First-principles data

Mo, P = 7.5 GPa by DFT-r2SCAN => density of states within about 0.2 eV of the Fermi energy 0.560 states/eV per atom, Fermi-surface average of v_F 8.478 10⁵ m/s, free-carrier plasma energy averaged over all directions 8.944 eV, direction-averaged ρλ 6.023 10⁻¹⁶ Ω m² [experiment: Mo (Im-3m): product of resistivity and mean free path 7.7 10⁻¹⁶ Ω m² (film, 295 K, by Fuchs' model, Fuchs-Sondheimer fit of resistivity against thickness); Mo (Im-3m) at ambient pressure: plasma energy 7.2 eV (295 K, Drude fit)]
β-tin Si (No. 141) by DFT (LDA) => density of states within about 0.2 eV of the Fermi energy 0.352 states/eV per atom, Fermi-surface average of v_F 12.68 10⁵ m/s, relative energy ΔE vs. the lonsdaleite-type polymorph 204.3 meV atom⁻¹